DFT results

We ran RPBE on red bronze Mo3KO9 (C2/m) and found that its average volume per atom is 21.8 A^3/atom. In experiments on it, the volume is 13.59 Å³/atom (diffraction). We ran SCAN on L12 LaPd3 (Pm-3m) and found that its ΔEf is -0.82 eV per atom. We ran r2SCAN+rVV10 on geikielite (magnesium metatitanate) and found that its εs is 17.6. In the lab, it shows a static permittivity of 17 (ceramic, at 1 MHz). We ran PBE0 on rock-salt manganese monoxide (Fm-3m) (structure from r2SCAN with a Hubbard U correction) and found that its calculated electronic band gap is 3.62 eV. In experiments on it, the band gap is 3.9 eV. We ran r²SCAN on DyFeO3 (dysprosium orthoferrite) (Pnma) (remark: in its own antiferromagnetic order; 4f moments left out) and found that its total magnetic moment per atom is 0.00 μB/atom. When monoclinic cupric fluoride (P2_1/c) is calculated with r2SCAN+U, the unit-cell parameter a is 3.309 angstrom, the b-axis length is 4.536 angstrom, the lattice parameter c is 5.331 angstrom and the β is 121.09 deg. When it is measured, a = 3.294, b = 4.568, c = 5.358 Å (4.2 K, neutron powder diffraction, on the paper's own axes). We ran r2SCAN0 on NiAs-type manganese arsenide and found that its average volume per atom is 18.8 A^3/atom. In experiments on MnAs (Pnma), the volume is 16.73 Å³/atom (diffraction). When H3PO4 (P21/c) is calculated with r2SCANh, the unit-cell parameter a is 5.756 angstrom, the b-axis length is 4.783 angstrom, the lattice parameter c is 11.672 angstrom and the β is 95.84 deg.